DFT results

According to PBE+U, Cs4FeGe2O7 (space group P-1) has an average volume per atom of 23.5 A^3/atom.
According to GFN1-xTB (tight binding), Al2GaAs3 (space group P3m1) has an average volume per atom of 22.4 A^3/atom.
At the DFT-LDA level, WO2 (space group R3m) shows an average volume per atom of 11.1 A^3/atom. Experiment gives WO2 (P21/c) a volume of 11.09 Å³/atom (diffraction).
According to PW91, CdZnS2 (space group P3m1) (+2% uniaxial strain parallel to [11-20]) has an average volume per atom of 23.4 A^3/atom.
According to MACE-MPA-0 (machine-learned potential), Ba4GaTaO8 (space group C2/m) (+1.2% uniaxial strain along [100]) has an average volume per atom of 16.4 A^3/atom.
According to DFT-LDA, InB2N2Sb (space group Cm) has an average volume per atom of 19.5 A^3/atom.
At the PET-OMAD-S (machine-learned potential) level, Cd6SSe2Te3 (space group Cm) (-2.25% biaxial strain in the (001) plane) shows an average volume per atom of 29.9 A^3/atom.
According to MACE-MPA-0+D3(BJ) (machine-learned potential), CsPbFBr2 (space group P4/mmm) (-0.75% uniaxial strain parallel to [110]) has an average volume per atom of 35.5 A^3/atom.
According to PET-OMat-S (machine-learned potential), TiRuPb (space group P-62m) (at 2 GPa) has an average volume per atom of 18.6 A^3/atom.
At the r2SCAN meta-GGA level, MoRu3 (space group P3m1) (+2% uniaxial strain along [0001]) shows an average volume per atom of 14.2 A^3/atom.
According to RPBE, zinc-blende SiGe has an average volume per atom of 22.3 A^3/atom.
According to PET-OMat-S (machine-learned potential), Ta5N6 (space group P63/mcm) (-0.8% uniaxial strain parallel to [11-20]) has an average volume per atom of 11.1 A^3/atom. When unstrained Ta5N6 (P63/mcm) is measured, the volume is 10.92 Å³/atom (diffraction).